Calculated properties

1. Mn2CrGaO5 (P63/mmc): PBE+U lattice parameter along the a axis 3.323 angstrom, unit-cell parameter c 23.13 angstrom
2. scotlandite (O3PbS), (010) plane strained biaxially by +1.5%: PBEsol lattice parameter along the a axis 4.542 angstrom, cell parameter along the b axis 5.263 angstrom, unit-cell parameter c 6.411 angstrom, crystal density 6.474 g/cm³, mean nearest-neighbour (NN) spacing 1.750 angstrom, shortest O–X distance (X in the first shell) 1.542 angstrom; vs experiment: O3PbS (P21/m): a = 4.505, b = 5.333, c = 6.405 Å (X-ray diffraction, on the paper's own axes); unstrained O3PbS (scotlandite, P21/m): density 6.37 g/cm³
3. Nb4AsP3 (C2), -1% biaxial strain in the (010) plane: PBEsol lattice parameter along the a axis 4.690 angstrom, cell parameter along the b axis 11.47 angstrom, unit-cell parameter c 4.690 angstrom, crystal density 7.100 g/cm³, mean nearest-neighbour (NN) spacing 2.516 angstrom, shortest Nb–X distance (X in the first shell) 2.503 angstrom
4. ordered Ta0.5Nb0.5P (Imm2), (001) plane strained biaxially by -2%: PBE lattice parameter along the a axis 3.265 angstrom, cell parameter along the b axis 3.280 angstrom, unit-cell parameter c 11.66 angstrom, crystal density 8.929 g/cm³, mean nearest-neighbour (NN) spacing 2.516 angstrom, shortest Ta–X distance (X in the first shell) 2.518 angstrom
5. InVN2Cl2 (Cm), -2% biaxial strain in the (100) plane: PBE+D3(BJ) lattice parameter along the a axis 17.28 angstrom, cell parameter along the b axis 3.261 angstrom, unit-cell parameter c 3.889 angstrom, crystal density 4.010 g/cm³, mean nearest-neighbour (NN) spacing 2.057 angstrom, shortest N–X distance (X in the first shell) 1.644 angstrom
6. CrO7TiY2 (Cmc21): PBE+U lattice parameter along the a axis 3.773 angstrom, cell parameter along the b axis 25.38 angstrom, unit-cell parameter c 5.480 angstrom
7. Hf4RhNi (F-43m): PBE lattice parameter along the a axis 12.17 angstrom
8. MnO6Sr2Ti (P4/mmm), (001) plane strained biaxially by -0.8%: PBEsol (remark: not the ground state) lattice parameter along the a axis 3.826 angstrom, unit-cell parameter c 7.692 angstrom, crystal density 5.515 g/cm³, mean nearest-neighbour (NN) spacing 2.056 angstrom, shortest O–X distance (X in the first shell) 1.878 angstrom, longest O–neighbour distance in the first coordination sphere 1.968 angstrom
9. GeSSe (P3m1): PBE+D3(BJ) lattice parameter along the a axis 3.505 angstrom, unit-cell parameter c 5.831 angstrom, crystal density 4.917 g/cm³, mean nearest-neighbour (NN) spacing 2.479 angstrom, shortest Se–X distance (X in the first shell) 2.534 angstrom, longest Se–neighbour distance in the first coordination sphere 2.534 angstrom; vs experiment: GeSSe (α): density 4 g/cm³
10. S2Sn (I4/m), uniaxially strained by -1.5% along [001]: PBEsol lattice parameter along the a axis 13.18 angstrom, unit-cell parameter c 3.661 angstrom, crystal density 3.817 g/cm³, mean nearest-neighbour (NN) spacing 2.515 angstrom, shortest S–X distance (X in the first shell) 2.494 angstrom, longest S–neighbour distance in the first coordination sphere 2.659 angstrom; vs experiment: unstrained S2Sn (α): density 4.5 g/cm³
11. CoNiPt (Imm2): PBEsol lattice parameter along the a axis 2.622 angstrom, cell parameter along the b axis 3.574 angstrom, unit-cell parameter c 7.752 angstrom, crystal density 14.30 g/cm³, mean nearest-neighbour (NN) spacing 2.532 angstrom, shortest Ni–X distance (X in the first shell) 2.528 angstrom
12. GePdPt3Si3 (Pm): PBE lattice parameter along the a axis 5.680 angstrom, cell parameter along the b axis 3.639 angstrom, unit-cell parameter c 6.069 angstrom, crystal density 11.23 g/cm³, mean nearest-neighbour (NN) spacing 2.455 angstrom, conventional unit-cell parameter β 90.17 degrees
13. AuBr, sheet, +6% uniaxial strain in its plane, at right angles to a shortest lattice vector: PBEsol lattice parameter along the a axis 5.867 angstrom, cell parameter along the b axis 5.957 angstrom, distance between the outermost atomic planes 4.008 angstrom, in-plane strain perpendicular to the loading direction -3.686 %
14. CrCsF6Zn (Imma): PBE+U lattice parameter along the a axis 7.415 angstrom, cell parameter along the b axis 7.474 angstrom, unit-cell parameter c 10.64 angstrom
15. O6PbRu2Sr (I-42m), (110) plane strained biaxially by -1%: PBEsol lattice parameter along the a axis 5.496 angstrom, unit-cell parameter c 7.854 angstrom, crystal density 8.301 g/cm³, mean nearest-neighbour (NN) spacing 2.076 angstrom, shortest O–X distance (X in the first shell) 1.963 angstrom, longest O–neighbour distance in the first coordination sphere 1.999 angstrom
16. CrLiO4Ti (Imma), (010) plane strained biaxially by +0.8%: PBEsol lattice parameter along the a axis 5.828 angstrom, cell parameter along the b axis 5.878 angstrom, unit-cell parameter c 8.287 angstrom, crystal density 3.996 g/cm³, mean nearest-neighbour (NN) spacing 1.963 angstrom, shortest Cr–X distance (X in the first shell) 1.977 angstrom
17. AgCrF6Ni (C2/c): PBE+U lattice parameter along the a axis 10.28 angstrom, cell parameter along the b axis 10.50 angstrom, unit-cell parameter c 7.225 angstrom, conventional unit-cell parameter β 134.6 degrees
18. CdFeNiZn (Pmm2), (001) plane strained biaxially by +2.4%: PBE lattice parameter along the a axis 2.821 angstrom, cell parameter along the b axis 4.478 angstrom, unit-cell parameter c 4.654 angstrom, crystal density 8.258 g/cm³, mean nearest-neighbour (NN) spacing 2.638 angstrom, shortest Ni–X distance (X in the first shell) 2.564 angstrom
19. EuGaO3 (C2/m), uniaxially strained by -0.8% along [100]: PBEsol lattice parameter along the a axis 12.80 angstrom, cell parameter along the b axis 3.683 angstrom, unit-cell parameter c 5.823 angstrom, crystal density 6.536 g/cm³, mean nearest-neighbour (NN) spacing 1.973 angstrom, shortest Eu–X distance (X in the first shell) 2.292 angstrom
20. Sc3TaO7 (C2221), -0.8% biaxial strain in the (010) plane: PBEsol lattice parameter along the a axis 7.147 angstrom, cell parameter along the b axis 10.04 angstrom, unit-cell parameter c 7.008 angstrom, crystal density 5.653 g/cm³, mean nearest-neighbour (NN) spacing 2.013 angstrom, shortest Sc–X distance (X in the first shell) 2.051 angstrom
21. HfSSe (P3m1), uniaxially strained by +1% along [11-20]: PBE+D3(BJ) lattice parameter along the a axis 3.664 angstrom, unit-cell parameter c 5.903 angstrom, crystal density 6.965 g/cm³, mean nearest-neighbour (NN) spacing 2.581 angstrom, shortest Hf–X distance (X in the first shell) 2.538 angstrom, longest Hf–neighbour distance in the first coordination sphere 2.677 angstrom
22. Cd4S2SeTe (P3m1): PBE lattice parameter along the a axis 4.363 angstrom, unit-cell parameter c 14.28 angstrom, crystal density 5.082 g/cm³, mean nearest-neighbour (NN) spacing 2.633 angstrom
23. Al2LaO6Y (P4/mmm): PBEsol lattice parameter along the a axis 3.725 angstrom, unit-cell parameter c 7.447 angstrom, crystal density 6.071 g/cm³, mean nearest-neighbour (NN) spacing 2.006 angstrom, shortest La–X distance (X in the first shell) 2.634 angstrom, longest La–neighbour distance in the first coordination sphere 2.670 angstrom
24. CuFePO4 (Pnma): PBE+U lattice parameter along the a axis 12.83 angstrom, cell parameter along the b axis 6.223 angstrom, unit-cell parameter c 4.842 angstrom